crystal; space group; case; experiment; method; remark; result
tetragonal AlFeLa2O6; P4/mmm, no. 123; -; -; LDA; -; heat of formation -3.24 eV atom⁻¹
rhombohedral MgGeSi2O6; R3, no. 146; -; -; TPSS; -; hole effective mass (harmonic mean over directions) 1.248 m₀
NaNbS2; P63/mmc; -3.6% biaxial strain in the (10-10) plane; -; PET-MAD-S 1.6 (machine-learned potential); -; minimum optical phonon frequency ω_min at the Γ point (imaginary modes negative) 65.96 cm⁻¹
trigonal Sn6CuAg5; P-3m1, no. 164; -1.5% (0001) biaxial strain; -; r2SCAN; -; "density of electronic states g(E) within roughly 0.4 eV on either side of the Fermi level 0.341 states/eV per atom; avg. in-plane stress (+ = tension) -2.094 GPa"
InGaAl2P4; Pm; -; -; PBE; -; mean atomic volume 22.1 Å³ per atom
orthorhombic Ag3Ir; Pmm2, no. 25; -; -; PBE; -; net magnetization 0.16 Bohr magnetons per atom
MgCd2HgS4; P3m1; -; -; PET-OMat-S (machine-learned potential); -; "elastic constant C44 15.24 GPa; νH 0.354; longitudinal sound velocity vl (polycrystalline) 4.012 km/s; polycrystalline transverse sound velocity 1.908 km/s; Debye characteristic temperature from elastic data 216.9 K"
MnPtAs; P-62m; spins ferromagnetic; -; r2SCAN; -; net magnetization 1.35 Bohr magnetons per atom
hexagonal ordered FeSe0.5Te0.5; P-6m2, no. 187; -; -; PBE; doubtful; c 5.100 Å
cubic Ta; Fm-3m, no. 225; -; Ta (P-421m): volume 18.41 Å³/atom (diffraction); PBEsol; -; mean atomic volume 18.2 Å³ per atom
orthorhombic Pb4Pt; Ccce, no. 68; -; -; PET-MAD-S 1.6 (machine-learned potential); -; minimum optical phonon frequency ω_min at the Γ point (imaginary modes negative) 28.53 cm⁻¹
orthorhombic Cs2S3; Cmc21, no. 36; -; -; HSEsol; -; theoretical minimum vertical band gap 2.448 eV
monoclinic AlB3N2As2; Cm, no. 8; -; -; GFN1-xTB (tight binding); without LO-TO splitting; highest Γ-point phonon frequency 872 cm⁻¹
In2GeHfO7; Cm; +1.5% biaxial strain in the (001) plane; -; PBEsol; -; "a-axis length 6.780 Å; cell length b 9.043 Å; c 5.212 Å; mass density 6.292 g/cc; mean NN distance 1.892 Å; minimum first-shell distance around Ge 1.737 Å"
SnMoS4; P-6m2; -; -; LAK; doubtful: it includes the strain energy of another functional's geometry; heat of formation -0.44 eV atom⁻¹
trigonal Nb3Ta2CN4; P3m1, no. 156; -; -; MACE-MPA-0 (machine-learned potential); -; minimum optical phonon frequency ω_min at the Γ point (imaginary modes negative) 63.74 cm⁻¹
orthorhombic ordered In0.5Al0.5As0.5Sb0.5; Pmm2, no. 25; -; -; PBEsol; -; "mass density 4.930 g/cc; mean NN distance 2.584 Å; a-axis length 4.297 Å; cell length b 4.341 Å; c 6.112 Å; average distance from the As site to its 4 nearest neighbors 2.585 Å"
AgTaO3; Pm-3m; -; AgTaO3 (R3c): volume 12.10 Å³/atom (diffraction); PBEsol; -; mean atomic volume 12.4 Å³ per atom
2H-GaP; -; -1% (0001) biaxial strain; GaP (wurtzite, P63mc): band gap 2.13 eV (nanostructure, 4 K); HSE06@PBE; -; theoretical electronic band gap 2.11 eV
monoclinic ordered Ga0.5Al1.5O3; Cm, no. 8; -; -; PBEsol; doubtful: it includes the strain energy of another functional's geometry; heat of formation -2.80 eV atom⁻¹
Ga3ScO6; R-3; R-3 order with 50% unlike pairs; -; r2SCAN; -; relative energy vs. R3 ordering 4.585 meV atom⁻¹
Pb2SnSe3; P-3m1; at 2 GPa; -; MACE-MPA-0 (machine-learned potential); -; mean atomic volume 28.2 Å³ per atom
cubic Sn3N4; I-43d, no. 220; -; -; PBEsol; doubtful: the gap is so narrow that the bands may be inverted; CBM effective mass 0.09 m₀
MoSSe; -; free-standing 2D crystal; -; PBEsol; doubtful; vacuum work function 5.10 eV
monoclinic SbMnSe3; C2/m, no. 12; -; -; rev-vdW-DF2; -; mean atomic volume 24.0 Å³ per atom
rhombohedral Li2SbNbO6; R-3, no. 148; -; -; HSE06@PBE; -; theoretical electronic band gap 4.74 eV
tetragonal AlNaTe2; I4/mcm, no. 140; uniaxial strain ε = +1.5% along [100]; -; PET-OMAD-S (machine-learned potential); -; mean atomic volume 28.1 Å³ per atom
rhombohedral TaAuLiBr6; R3, no. 146; with the lattice vectors of LiAuTaCl6; -; rev-vdW-DF2; -; density of electronic states g(E) within roughly 0.2 eV on either side of the Fermi level 0.600 states/eV per atom
NiPt3Si4; Pm; -; -; vdW-DF-C09; -; density of electronic states g(E) within roughly 0.2 eV on either side of the Fermi level 0.276 states/eV per atom
monoclinic AlMo4Mg; C2/m, no. 12; +2.4% (001) biaxial strain; -; revTPSS; -; theoretical electronic band gap 0.00 eV
orthorhombic Ni2Co2V3C7; Cmcm, no. 63; -; -; PBE; -; net magnetization 0.00 Bohr magnetons per atom
monoclinic SnCdNa2Se4; C2/m, no. 12; -2.25% (010) biaxial strain; -; PET-OMAD-S (machine-learned potential); -; "energy difference ΔE with respect to the unstrained lattice 5.731 meV atom⁻¹; avg. in-plane stress (+ = tension) -1.756 GPa"